DFT results

When NiPd2CoFe2 [#38] is calculated with PBE, the net magnetic moment is 1.5 μB per atom.
We ran r2SCAN on Ni6PdFe [#123] and found that its formation energy is 0.0 eV per atom.
We ran PBEsol on Ru2WTi [#123] and found that its bulk modulus is 280 GPa.
When GeSi3C3Sn [#156] ((11-20) biaxial strain, ε = +1.2%) is calculated with LDA, the theoretical band gap is 0.0 eV.
We ran GFN1-xTB (tight binding) on WSSe [#164] and found that its theoretical band gap is 1.2 eV. Experimentally, WSSe (P3m1) has an optical gap of 1.84 eV (film, 1 layer, photoluminescence band centre).
We ran rev-vdW-DF2 on rock salt boron nitride and found that its energy relative to the P63/mmc structure is 1729 meV/atom.
When MoRuP [#189] (at the lattice parameters of ZrMoP) is calculated with PBE, the net magnetic moment is 0.1 μB per atom.
When PbSn3Se2Te2 [#139] ((001) biaxial strain, ε = +1.5%) is calculated with LDA, the volume is 29 Å³ per atom.